Computed values

At the EAM (force field) level, NiAg2Al4 (I4mm) shows a min. optical phonon freq. at Γ (imag. as negative) of 53.57 1/cm.
According to HSE06+D3(BJ), a 2D slab of Pt5Se7Te3 (Cm) (number of layers: 2) has a calculated minimum direct band gap of 0.561 eV.
According to HSE06, In2PdCa(001) (Cmcm) (d_slab = 11.6 Å) (remark: doubtful: it includes the strain energy of another functional's geometry) has a surface energy γ of 1.11 J m-2.
According to r2SCAN, a neutral Al-on-Ag antisite (site 1 of 4) in CoAg4Al3 (R3m) (32-atom cell) (remark: doubtful) has a net magnetic moment of the simulation cell (spin only) of 3.322 μ_B.
According to SCAN+rVV10, Zr substituting for Ti (site 2 of 3) in HfTi6SiC4 (P-6m2) (1 in 24) has a near-Fermi-level density of states (DOS, window half-width ≈ 0.4 eV) of 0.433 states/eV per atom.
At the HSE06 level, Au5Hf3(110) (P4/mmm) (d_slab = 7.4 Å) shows a workfunction of 4.45 eV.
At the LDA level, a neutral vacant Mg site (site 2 of 3) in HgCd2Mg3S6 (Cm) (relative to the pure elements, supercell of 36 atoms) (remark: doubtful: it includes the strain energy of another functional's geometry) shows an E_f of 5.84 eV.
According to MS0, TaTi4N4 (I4/m) has a near-Fermi-level density of states (DOS, window half-width ≈ 0.4 eV) of 0.386 states/eV per atom.
At the r2SCAN level, ZnCoRhTa(100) (I-4m2) (d_slab = 6.0 Å) shows a near-Fermi-level density of states (DOS, window half-width ≈ 0.2 eV) of 0.928 states/eV per atom.
According to optPBE-vdW, the (010) surface of PuOsB4 (Cmmm) (4.7 Å film) (remark: not the ground state) has a near-Fermi-level density of states (DOS, window half-width ≈ 0.2 eV) of 1.286 states/eV per atom, an electron spin polarization in an energy window around EF of 74.74 % and a highest spin moment of any atom of 4.644 μ_B.
At the SevenNet-0 (machine-learned potential) level, Ti2Hf3Sc3N8 (R-3m) shows a Debye temperature (elastic) of 545.6 K.
At the rVV10 level, a 2D slab of TaHfSe2Te2 (Cm) (1-layer) shows a near-Fermi-level density of states (DOS, window half-width ≈ 0.2 eV) of 0.513 states/eV per atom.
When undoped ScVO4 (I41/amd) is measured, the optical gap is 3.49 eV (77 K, lowest band of the luminescence excitation spectrum). According to DD-r2SCANH, a Ru dopant on a Sc site in scheelite scandium orthovanadate (1 out of 10) has a calculated max. energy gap near EF of 2.557 eV, a calculated ε(lowest unoccupied) − ε(highest occupied) of 2.557 eV, a net magnetic moment of the simulation cell (spin only) of 1 μ_B and a highest spin moment of any atom of 0.744 μ_B.
According to PBEsol, Fe2ThGe2(101) (I4/mmm) (d_slab = 7.5 Å) has a near-Fermi-level density of states (DOS, window half-width ≈ 0.2 eV) of 0.909 states/eV per atom.
According to N12, a Si dopant on a Ga site (5-fold site) in SnGa3Cu4La2 (C222) (1 out of 9) (remark: doubtful: it includes the strain energy of another functional's geometry) has a substitution energy of -0.70 eV.
According to PET-MAD-S 1.6 (machine-learned potential), a Ca dopant on a Mg site (4-fold site) in Nb6Mg3O11 (P-3m1) (1 out of 6) has a substitution energy of -0.51 eV.
At the r2SCAN level, Rh4TiMg3(11-20) (R-3m) (d_slab = 10.9 Å) shows a mean nearest-neighbor separation of 2.574 Å, a film thickness (nucleus to nucleus) of 9.128 Å and a minimum nearest-neighbour distance of 2.487 Å.
According to r2SCANh, Ag2Sc2Sr2Te3Se3 (Amm2) has a calculated electronic band gap of 1.40 eV.
At the r2SCAN level, Ir4Bi4Te3S (R3) (remark: doubtful: the gap is so narrow that the bands may be inverted) shows a CBM effective mass of 0.29 m_e.
At the BEEF-vdW level, AgMoZr6 (C2/m) shows a near-Fermi-level density of states (DOS, window half-width ≈ 0.2 eV) of 1.070 states/eV per atom.
According to r2SCAN, CdSnP2 (cadmium tin diphosphide) (P-4m2) has a volume per atom of 25.5 A^3/atom.
At the LDA level, an As dopant on a S site (site 2 of 6) in Cd4Mg3S6Se (Cm) (1 out of 12) shows a net magnetic moment of the simulation cell (spin only) of 1 μ_B and a highest spin moment of any atom of 0.554 μ_B.
At the r2SCAN+SOC level, InTe (Fm-3m) shows a near-Fermi-level density of states (DOS, window half-width ≈ 0.4 eV) of 0.432 states/eV per atom.
At the LDA level, AlIn4P5(100) (I-4m2) (d_slab = 4.1 Å) shows a surface energy γ of 0.74 J m-2.
At the HISS level, a Ge dopant on a P site in In3PSb2 (P-3m1) (1 out of 4) shows a near-Fermi-level density of states (DOS, window half-width ≈ 0.4 eV) of 0.397 states/eV per atom.
According to r2SCAN, a neutral vacant Zr site (17-fold site) in Pb3Zr5P (P6_3/mcm) (simulation box of 36 atoms) has a near-Fermi-level density of states (DOS, window half-width ≈ 0.4 eV) of 0.548 states/eV per atom.
At the HSE06 level, VCsCl6(110) (F-43m) (d_slab = 14.2 Å) shows a mean nearest-neighbor separation of 2.409 Å, a film thickness (nucleus to nucleus) of 14.31 Å and a minimum nearest-neighbour distance of 2.204 Å.
According to HSE06, NiCoFeMn(100) (I-4m2) (d_slab = 5.2 Å) has a calculated electronic band gap of 0.00 eV.
At the r2SCAN level, Mn substituting for Nb in L12 NbRu3 (Pm-3m) (1 in 8) shows a cell parameter a of 3.861 Å, a mean dopant–neighbour distance over the 12 closest atoms of 2.674 Å and a relative change in mean atomic volume of -0.804 %.
At the r2SCAN level, Ge substituting for Bi in Bi2Al4O9 (Pbam) (1 in 4) shows a net magnetic moment of the simulation cell (spin only) of 1 μ_B and a highest spin moment of any atom of 0.174 μ_B.
At the PBEsol level, Rh2Ni3 (R-3m) shows a cell parameter a of 2.587 Å, a c-axis lattice parameter of 30.84 Å, a ρ of 10.64 g/cm^3, a mean nearest-neighbor separation of 2.518 Å and a minimum nearest-neighbour distance of 2.449 Å.
At the BEEF-vdW level, Al7Ta (Fm-3m) shows a near-Fermi-level density of states (DOS, window half-width ≈ 0.4 eV) of 0.611 states/eV per atom.